Simulation summary

We ran r2SCAN meta-GGA on monoclinic LuSe4Ta in P2/c, no. 13 (under +5.4% shear between [001] and [010]) and found that its orientationally averaged effective hole mass (harmonic average) is 0.379 m_0, its energy difference ΔE with respect to the unstrained lattice is 5.441 meV/atom and its shearing stress is 1.302 GPa.
When orthorhombic ordered Rb2MgSn0.5Si0.5 in Amm2, no. 38 is calculated with r2SCAN meta-GGA, the orientationally averaged effective hole mass (harmonic average) is 1.364 m_0, the isotropic shear modulus μ (Hill approximation) is 7.20 GPa, the polycrystalline Young's modulus (Hill) is 18.40 GPa, the Poisson's ratio (Hill) is 0.277 and the longitudinal sound velocity vl (polycrystalline) is 2.923 km/s.
When tetragonal Ag2MgSe4Zr in I-4, no. 82 (fixed MgAg2TiSe4 cell) is calculated with r²SCAN+D3(BJ), the orientationally averaged effective hole mass (harmonic average) is 1.032 m_0.
When monoclinic Cl4Hf2OTe3 in Cm, no. 8 is calculated with r²SCAN+D3(BJ), the orientationally averaged effective hole mass (harmonic average) is 1.771 m_0.
When tetragonal ordered PbS0.375Se0.5Te0.125 in P4/mmm, no. 123 is calculated with r2SCAN meta-GGA, the orientationally averaged effective hole mass (harmonic average) is 0.183 m_0.
When rhombohedral C5N4 in R3c, no. 161 (at a pressure of 2 GPa) is calculated with HSE06+D3 (remark: doubtful), the orientationally averaged effective hole mass (harmonic average) is 2.528 m_0.
We ran r²SCAN+SOC on tetragonal Br2Cl2MgNa2 in I4/mmm, no. 139 (remark: doubtful) and found that its orientationally averaged effective hole mass (harmonic average) is 1.558 m_0.
When ZrMo2O8 in P-3m1 (+1% uniaxial strain along [11-20]) is calculated with rev-vdW-DF2 (remark: doubtful: the cells may differ in a second way, such as a distortion that only some of them made, so their differences needn't come from the stated change), the orientationally averaged effective hole mass (harmonic average) is 3.073 m_0 and the tension-positive uniaxial stress is -0.425 GPa.
We ran TASK on tetragonal ordered Ba0.25Sr0.75ZrO3 in P-42m, no. 111 (remark: doubtful) and found that its orientationally averaged effective hole mass (harmonic average) is 2.560 m_0.
We ran r²SCAN+rVV10 on W2SnS5Te in Cm and found that its orientationally averaged effective hole mass (harmonic average) is 0.601 m_0.
We ran BEEF-vdW on orthorhombic Cs2SiZn in Cmcm, no. 63 (biaxially strained by -2% in the (001) plane) and found that its orientationally averaged effective hole mass (harmonic average) is 0.610 m_0, its energy difference ΔE with respect to the unstrained lattice is 2.557 meV/atom and its mean biaxial stress (tension positive) is -0.482 GPa.
We ran SG4 on MgGaScSe2STe in P1 and found that its orientationally averaged effective hole mass (harmonic average) is 1.030 m_0.
When tetragonal AgBiNa2S4 in I-4, no. 82 is calculated with DFT (PBEsol) (remark: doubtful: it relaxed to a cell whose proportions differ from the given one's by over 8%), the orientationally averaged effective hole mass (harmonic average) is 0.350 m_0.
We ran DFT (PBEsol) on monoclinic Ag2Ga2S5Zn in Cm, no. 8 (-1.5% (001) biaxial strain, out-of-plane dimension fixed) and found that its orientationally averaged effective hole mass (harmonic average) is 0.710 m_0, its energy difference ΔE with respect to the unstrained lattice is 5.004 meV/atom and its mean biaxial stress (tension positive) is -2.498 GPa.
When hexagonal AsCsNaRb in P6_3mc, no. 186 (at a pressure of 2 GPa) is calculated with r²SCAN+D3(BJ)-ATM (remark: doubtful), the orientationally averaged effective hole mass (harmonic average) is 3.452 m_0.
When monoclinic C5H5FBrN in P2_1/m, no. 11 is calculated with rVV10 (remark: doubtful), the orientationally averaged effective hole mass (harmonic average) is 2.329 m_0.
We ran EV93 on tetragonal AuBSe2 in I-42d, no. 122 (remark: doubtful) and found that its orientationally averaged effective hole mass (harmonic average) is 0.321 m_0.
When rhombohedral As6Ga7P in R3m, no. 160 (fixed Al7PAs6 cell) is calculated with r2SCAN meta-GGA, the orientationally averaged effective hole mass (harmonic average) is 0.139 m_0.
When triclinic ordered Zn0.4Cd0.6Se0.1S0.1Te0.8 in P1, no. 1 is calculated with DFT (PBEsol), the orientationally averaged effective hole mass (harmonic average) is 0.160 m_0.
When CuAl3As2Te2 in P-4m2 is calculated with HSE06 hybrid DFT (remark: doubtful), the orientationally averaged effective hole mass (harmonic average) is 0.329 m_0.
When orthorhombic F8TlV in Amm2, no. 38 (+2% [001] uniaxial strain) is calculated with rSCAN (remark: doubtful), the orientationally averaged effective hole mass (harmonic average) is 0.909 m_0.
When LaCrH6 in R-3m is calculated with HSE06 hybrid DFT (remark: not the ground state), the orientationally averaged effective hole mass (harmonic average) is 0.356 m_0, the isotropic shear modulus μ (Hill approximation) is 37.18 GPa, the polycrystalline Young's modulus (Hill) is 92.34 GPa, the C11 is 140.5 GPa, the C12 is 32.65 GPa and the C13 is 35.71 GPa.
When trigonal ordered GaTe0.5Se0.5 in P3m1, no. 156 is calculated with BEEF-vdW, the orientationally averaged effective hole mass (harmonic average) is 0.339 m_0, the isotropic shear modulus μ (Hill approximation) is 11.36 GPa, the polycrystalline Young's modulus (Hill) is 27.36 GPa, the C11 is 68.16 GPa and the C12 is 14.81 GPa.
When α-GeS (under +3.6% shear between [010] and [001]) is calculated with r²SCAN+rVV10, the orientationally averaged effective hole mass (harmonic average) is 1.028 m_0, the median photon energy of the optical transitions is 4.397 eV, the energy difference ΔE with respect to the unstrained lattice is 3.631 meV/atom and the shearing stress is 1.537 GPa. When unstrained GeS (orthorhombic layered, Pnma) is measured, the hole mass is 1.59 m_e (along b, 77 K, ARPES).
We ran r2SCAN meta-GGA on tetragonal BrCdCl2Rb in P4/mmm, no. 123 (-1% [001] uniaxial strain) and found that its orientationally averaged effective hole mass (harmonic average) is 0.551 m_0, its energy difference ΔE with respect to the unstrained lattice is 0.610 meV/atom and its tension-positive uniaxial stress is -0.537 GPa.
When triclinic C6H4F8N2O6 in P-1, no. 2 is calculated with HISS (remark: doubtful), the orientationally averaged effective hole mass (harmonic average) is 6.238 m_0.
When Al2SeS in Cm is calculated with r²SCAN+D3(BJ), the orientationally averaged effective hole mass (harmonic average) is 0.513 m_0, the isotropic shear modulus μ (Hill approximation) is 14.54 GPa, the polycrystalline Young's modulus (Hill) is 36.28 GPa and the Poisson's ratio (Hill) is 0.248.
When trigonal ordered Mo0.5W0.5S1.75Te0.25 in P3m1, no. 156 (-0.8% [11-20] uniaxial strain) is calculated with rev-vdW-DF2, the orientationally averaged effective hole mass (harmonic average) is 1.289 m_0, the energy difference ΔE with respect to the unstrained lattice is 0.815 meV/atom and the tension-positive uniaxial stress is -1.698 GPa.
We ran HSE06 hybrid DFT on cubic NaO3Ta in Pm-3m, no. 221 (remark: doubtful) and found that its orientationally averaged effective hole mass (harmonic average) is 1.516 m_0.
When rhombohedral Al3BInN5 in R3m, no. 160 is calculated with r2SCAN meta-GGA, the orientationally averaged effective hole mass (harmonic average) is 0.730 m_0.
When a sheet of ordered SnSe0.75Te0.25 (fixed Ge4Se3Te cell) is calculated with DFT (PBEsol) (remark: doubtful: the gap is so narrow that the bands may be inverted), the orientationally averaged effective hole mass (harmonic average) is 0.104 m_0.
We ran r2SCAN meta-GGA on Ag3AsSe3 in R3c (-0.75% biaxial strain in the (0001) plane) and found that its orientationally averaged effective hole mass (harmonic average) is 0.460 m_0.